| compound | space group | system | theory | remark | result | observed |
|---|---|---|---|---|---|---|
| Sr2RhO4 | No. 139 | - | DFT-r2SCAN | - | atomic volume 13.7 Å³ per atom | - |
| Tc2Ge | No. 139 | - | phonons alone in r²SCAN, at 300 K | - | electron MFP at room temperature from r²SCAN 5.7 nm | - |
| TbMgPd | No. 189 | (20-21)-oriented surface | DFT-r2SCAN | - | surface formation energy 1.12 J/m² | - |
| La4Bi3Se | No. 13 | - | r²SCAN+rVV10 | - | heat of formation -1.53 eV atom⁻¹ | - |
| W2AlB2 | No. 127 | - | the bands' velocities (r²SCAN, with PBEsol's spin-orbit correction) | - | ħω_p (r²SCAN) 4.49 eV | - |
| delafossite AgInO2 | - | - | r²SCANh | - | theoretical smallest valence-to-conduction band separation at the same k-point 2.36 eV; theoretical band-gap energy (incl. SOC) 1.49 eV; crystal density 7.22 g cm⁻³; energy relative to competing phases -32 meV/atom | smallest direct gap = 3.0 eV (3-layer polytype, powder, diffuse reflectance), band gap = 1.9 eV (α, delafossite) |
| NdMg5Bi4 | No. 164 | - | DFT-r2SCAN | - | bulk modulus B 42 GPa | - |
| La5Pd5Cu2 | No. 12 | - | DFT-r2SCAN | - | heat of formation -0.67 eV atom⁻¹ | - |
| BiMnInO5 | Pbam | - | r²SCAN+U | - | crystal density 7.49 g cm⁻³; energy relative to competing phases 10 meV/atom | - |
| BaLaCuSe3 | No. 62 | - | DFT-r2SCAN | - | crystal density 5.67 g cm⁻³; energy relative to competing phases -50 meV/atom; cohesive energy 4.78 eV atom⁻¹ | - |
| Sb3TeSe2 | No. 164 | - | r²SCAN+D4 | - | atomic volume 29.7 Å³ per atom | - |
| CaY2O4 | Pnma | temperature: 300 | DFT-r2SCAN | - | lattice thermal conductivity κL in the c direction at room temperature from the phonon BTE with the r2SCAN functional 2.18 W/mK | - |
| Na2AuSn3 | P63/mmc | - | DFT-r2SCAN | - | crystal density 6.49 g cm⁻³; energy relative to competing phases -13 meV/atom; cohesive energy 2.88 eV atom⁻¹; electronic density of states at the Fermi level N(EF) 0.14 per eV per atom | - |
| Rb2MgSiTe4 | No. 121 | - | DFT-r2SCAN | - | crystal density 4.29 g cm⁻³; energy relative to competing phases -6 meV/atom; cohesive energy 3.01 eV atom⁻¹ | - |
| LaMg2P2 | No. 164 | - | DFT-r2SCAN | - | absolute ratio of negative- to positive-Grüneisen mode contributions to thermal expansion at room temperature, calculated with r²SCAN 0.00 %; αV/3 at room temperature (r2SCAN, full QHA) 11.8 ×10⁻⁶ K⁻¹; adiabatic temperature change with pressure dT_ad/dP (300 K, r2SCAN) 5.94 K/GPa | - |
| Ba3Al2P4 | No. 62 | - | DFT-HSE06 | - | theoretical bandgap 2.02 eV | - |
| LiNb2O5 | No. 63 | - | DFT-HSE06 | - | theoretical smallest valence-to-conduction band separation at the same k-point 0.72 eV; crystal density 4.54 g cm⁻³; energy relative to competing phases 44 meV/atom | - |
| Au5Sn4Sb | No. 166 | - | DFT-r2SCAN | - | shear modulus 14 GPa; Young's modulus E 40 GPa | - |
| Fe5Pt | No. 65 | - | DFT-r2SCAN | - | shear modulus 83 GPa; Young's modulus E 219 GPa | - |
| GdNi7O12 | No. 204 | - | DFT-r2SCAN | - | heat of formation -1.39 eV atom⁻¹ | - |
| rhombohedral NdAl3(BO3)4 | - | - | HSE06, on the structure from r²SCANh, of the electrons alone, at long wavelengths | - | n (HSE06) 1.748; birefringence at the HSE06 level 0.073 | refractive index = 1.72 (huntite, along c) |
| AlMoO3 | P21/m | temperature: 300 | Boltzmann equation in the hybrid HSE06 | without scattering by spins | orientationally averaged κph at room temperature from the BTE with HSE06 force constants 21.35 W/mK; lowest directional lattice thermal conductivity at room temperature from the Boltzmann transport equation with HSE06 14.05 W/mK; κph anisotropy ratio (max/min, 300 K, HSE06-BTE) 2.25 | - |
| CuAlTe2 | No. 122 | - | r²SCAN+rVV10 | - | atomic volume 27.0 Å³ per atom | - |
| ilmenite-type MgGeO3 | - | temperature: 300 | Boltzmann equation in the hybrid HSE06 | - | orientationally averaged κph at room temperature from the BTE with HSE06 force constants 16.34 W/mK; lowest directional lattice thermal conductivity at room temperature from the Boltzmann transport equation with HSE06 13.98 W/mK; κph anisotropy ratio (max/min, 300 K, HSE06-BTE) 1.25; mean relative phonon linewidth at room temperature (BTE, HSE06) 1.21 %; wave-like tunneling fraction of κL at room temperature from the Boltzmann transport equation with HSE06 2.30 % | - |